Computed values

r2SCAN meta-GGA gives TmBi$_{2}$Se$_{4}$Br (P4/mmm) a density of states within about 0.2 eV of the Fermi level of 0.861 states/eV per atom, a spin polarisation near the Fermi level of -76.41 % and a largest spin moment on one atom of 1.618 μB.
r2SCAN meta-GGA predicts that BaLa$_{2}$Ru (R3m) (remark: without LO-TO splitting) has a highest zone-center phonon frequency of 133 cm⁻¹.
r2SCAN meta-GGA predicts that CsRbLi$_{2}$Zn$_{2}$O$_{4}$ (C222) has a mean electronic relative permittivity of 3.417 and a long-wavelength refractive index (mean over directions) of 1.849.
HSE06 hybrid DFT gives PdNi$_{2}$AgSn$_{2}$ (Cmmm) a lowest optical phonon at the zone centre (negative if imaginary) of 22.27 cm⁻¹.
rMS-RPBEl gives MgCdCu$_{4}$O$_{6}$ (Pmm2) a density of states within about 0.4 eV of the Fermi level of 0.326 states/eV per atom.
r2SCAN+D3(BJ) predicts that Sr$_{2}$OsO$_{6}$ (P$\bar{3}$) (remark: without LO-TO splitting) has a highest zone-center phonon frequency of 827 cm⁻¹.
WC gives CuV$_{2}$O$_{4}$ (Fd$\bar{3}$m) (remark: not the ground state) a net magnetic moment of 0.40 μB per atom.
r2SCAN meta-GGA predicts that KNa$_{2}$Sb (R3m) has a volume of 37.1 Å³ per atom.
HSE06 hybrid DFT gives CrCdInF$_{6}$ (P312) a lowest optical phonon at the zone centre (negative if imaginary) of 49.38 cm⁻¹.
TM predicts that MnGa (Cmcm) (strained +1.2% in shear between [100] and [010]) has a net magnetic moment of 1.53 μB per atom.
HSE06 hybrid DFT gives Y$_{2}$IrPdC (P4/mmm) (remark: without LO-TO splitting) a highest zone-center phonon frequency of 909 cm⁻¹.
PET-OMat-S (machine-learned potential) gives CaZnVO$_{4}$ (Imma) an elastic Debye temperature of 440.4 K.
DFT (PBEsol) predicts that BaCuAgGeS$_{3}$Se (P1) (using the SrCuAgGeS$_{3}$Se cell parameters) has a mean distance to the nearest neighbour of 2.385 Å and a mean distance from the Ba site to its 8 nearest neighbours of 3.155 Å.
r2SCAN+rVV10 predicts that PdCo$_{8}$ (I4/mmm) has a density of states within about 0.2 eV of the Fermi level of 0.726 states/eV per atom, a spin polarisation near the Fermi level of -64.50 % and a largest spin moment on one atom of 1.968 μB.
PET-OMAD-S+D3(BJ) (machine-learned potential) predicts that sulfur(IV) oxide (Aea2) (remark: without LO-TO splitting) has a highest zone-center phonon frequency of 1277 cm⁻¹. In the lab, SO2 (Aea2) shows a highest zone-centre phonon of 1322 cm⁻¹ (infrared absorption).
BLYP predicts that NbVF$_{6}$ (I4/mmm) has a density of states within about 0.4 eV of the Fermi level of 0.550 states/eV per atom and a largest spin moment on one atom of 2.404 μB.
MACE-MPA-0 (machine-learned potential) gives NbCo$_{4}$Al (F$\bar{4}$3m) a longitudinal speed of sound in a polycrystal of 6.044 km/s, a transverse speed of sound in a polycrystal of 2.931 km/s and an elastic Debye temperature of 426.2 K.
r2SCAN+SOC predicts that Ru$_{2}$CuPtO$_{8}$ (Immm) (-1% isotropic strain within the (100) plane) has a volume of 10.3 Å³ per atom.
r2SCAN meta-GGA gives LaPtP (P-6m2) a density of 9.520 g/cm³, a mean distance to the nearest neighbour of 2.693 Å, a lattice constant a of 4.232 Å, a lattice constant c of 4.104 Å and a mean distance from the Pt site to its 3 nearest neighbours of 2.444 Å.
DFT-LDA predicts that SrLi$_{2}$PtPb (I4mm) (remark: doubtful: it includes the strain energy of another functional's geometry) has a formation energy of -0.45 eV per atom.
PBEsol+D3 gives K$_{2}$PbGeBr$_{6}$ (R3) (at a pressure of 3 GPa) a calculated band gap of 1.75 eV.
DFT-LDA gives Ir$_{4}$Sn$_{3}$Pb$_{5}$ (P$\bar{4}$3m) a highest zone-centre vibration of the computed cell of 162.9 cm⁻¹ and an energy of mixing from IrSn2 and IrPb2 in the Fm-3m structure of 17.75 meV/atom.
DFT (PBEsol) gives ZrHfPt (P4/nmm) a density of states within about 0.2 eV of the Fermi level of 0.518 states/eV per atom, a shear modulus (Hill average) of 63.96 GPa, a Young's modulus (Hill average) of 168.9 GPa, an elastic constant C11 of 249.4 GPa, an elastic constant C12 of 120.9 GPa and an elastic constant C13 of 126.5 GPa.
DFT-LDA predicts that Au2SnSb (R-3m) has a volume of 22.0 Å³ per atom.